TaWS2Se2, nanosheet by WC -> DOS within ~0.2 eV of EF 0.398 states/eV per atom
Zr3O in P6_322, #182, -1.5% [11-20] uniaxial strain by MACE-MPA-0 (machine-learned potential) -> atomic volume 18.2 Å³ per atom [experimental value: unstrained Zr3O (R-3c): volume = 17.83 Å³/atom (diffraction)]
KCuTiN2 in P-4m2, #115, ε_biax = +1% in the (001) plane, all other strains zero by DFT-PBEsol -> reciprocal of the direction-averaged inverse hole effective mass 1.408 m_e, E_strained − E_unstrained 1.993 meV/atom, average in-plane stress (tensile positive) 2.679 GPa
Ti4WC5 in R-3m, #166 by GFN1-xTB (tight binding) -> atomic volume 9.5 Å³ per atom
ordered Mg0.5Zn0.5O in R-3m, #166, -0.8% [1-100] uniaxial strain by DFT-PBEsol -> softest optical mode frequency at q = 0 (negative if unstable) 161.1 cm-1, ε∞ (isotropic average) 4.020, long-wavelength index of refraction (isotropic average) 2.005
Fe3Sb in Pm-3m, #221 by DFT-PBE (remark: doubtful) -> DOS within ~0.2 eV of EF 0.712 states/eV per atom, mean magnitude of the group velocity on the Fermi surface 3.780 10⁵ m/s
W2CO in Cc, at 6 GPa by DFT-PBEsol -> DOS within ~0.4 eV of EF 0.410 states/eV per atom
Ni4Bi3Sb in P-3m1, #164, P-3m1 configuration, 25% heteroatomic pairs by DFT-PBE (remark: doubtful: it includes the strain energy of another functional's geometry) -> total energy with respect to the P-6m2-ordered phase 0.153 meV/atom